Within r2SCAN meta-GGA, cubic RhRu (Pm-3m) (cell parameters taken from RhAl) (remark: without LO-TO splitting) is found to have a top zone-centre optical mode of 195 1/cm. monoclinic CsKAs2O4 (C2) (cell parameters taken from CsKSb2O4) was studied in DFT (PBEsol) (remark: without LO-TO splitting), where its top zone-centre optical mode equals 681 1/cm. rhombohedral Ag2PtF6 (R-3) was studied in r2SCAN meta-GGA (remark: without LO-TO splitting), where its top zone-centre optical mode equals 573 1/cm. rhombohedral InGaPSb (R3m) ([0001] axis strained by +3.6%, remaining dimensions unchanged) was studied in DFT (PBEsol) (remark: without LO-TO splitting), where its top zone-centre optical mode equals 298 1/cm. Within DFT (PBEsol), Ti2MoC2Si (P3m1) (remark: without LO-TO splitting) is found to have a top zone-centre optical mode of 691 1/cm. Within r2SCAN meta-GGA, cubic BaCaAuAs (F-43m) (remark: without LO-TO splitting) is found to have a top zone-centre optical mode of 134 1/cm. Within PET-MAD-S 1.6 (machine-learned potential), Zr4C3N (P4/mmm) (remark: without LO-TO splitting) is found to have a top zone-centre optical mode of 547 1/cm. Within PET-OMat-S (machine-learned potential), monoclinic Ta2WGeSi5 (C2) (remark: without LO-TO splitting) is found to have a top zone-centre optical mode of 399 1/cm. Within DFT (PBEsol), tetragonal YScV2O8 (I-4) ((001) biaxial strain, ε = -1.5%) (remark: without LO-TO splitting) is found to have a top zone-centre optical mode of 840 1/cm. Within DFT-LDA, C15 TiCo2 (remark: without LO-TO splitting) is found to have a top zone-centre optical mode of 408 1/cm. Within PET-MAD-S 1.6 (machine-learned potential), cubic CaSc2O4 (Fd-3m) (remark: without LO-TO splitting) is found to have a top zone-centre optical mode of 632 1/cm. Within HSE06 hybrid DFT, AlB2-type CaSi2 (pressure: 10 GPa) (remark: without LO-TO splitting) is found to have a top zone-centre optical mode of 494 1/cm. Experimentally, CaSi2 (layered Zintl phase, R-3m) at ambient pressure has a highest zone-centre phonon of 415 cm⁻¹ (powder, Raman spectroscopy).